Crystal; Space group; Case; Theory; Remark; Result; measured
YAgSe2; C2/m, no. 12; +1.5% biaxial strain in the (100) plane; DFT (r2SCAN); doubtful; electron band mass 1.03 m_0; -
CoCuAl2; P4/mmm, no. 123; -; BEEF-vdW; -; "mean density of states in a window of roughly ±0.2 eV centred on EF 0.339 states/eV per atom; average vF 6.265 10⁵ m/s; spin polarisation in the vicinity of the Fermi level 4.61 %; maximum local spin moment 0.583 μB"; -
Nb2Mo3; R-3m, no. 166; -; DFT (r2SCAN); -; mean density of states in a window of roughly ±0.2 eV centred on EF 0.526 states/eV per atom; -
Y4CoPtPd; P2/m, no. 10; -; GAM; -; formation energy -0.29 eV/atom; -
LaRu2In2B; P4/mmm, no. 123; -; r2SCAN+SOC; -; calculated E_gap 0.00 eV; -
La3Rh2InGa2; Amm2, no. 38; -; DFT-LDA; -; formation energy -0.65 eV/atom; -
Hg2ZnSeTe2; P3m1; -; DFT (PBEsol); -; mean atomic volume 30.5 Å³ per atom; -
CoMn; P3m1, no. 156; +2.4% biaxial strain in the (10-10) plane; DFT (PBEsol); doubtful; E(ε) − E(0) 15.24 meV per atom; -
NaTiS2; P-3m1, no. 164; -; WC; -; "mean density of states in a window of roughly ±0.2 eV centred on EF 0.638 states/eV per atom; average vF 2.996 10⁵ m/s"; -
Ag6Ge2O7; P21, no. 4; -; hybrid DFT (HSE06); -; mean atomic volume 15.1 Å³ per atom; volume 14.50 Å³/atom (diffraction)
Ag2BiGaSe4; C2/m, no. 12; -; DFT (r2SCAN); -; mean density of states in a window of roughly ±0.2 eV centred on EF 0.133 states/eV per atom; -
CuNiSn; P-62m; on the lattice of PdNiSn; hybrid DFT (HSE06); -; calculated E_gap 0.00 eV; -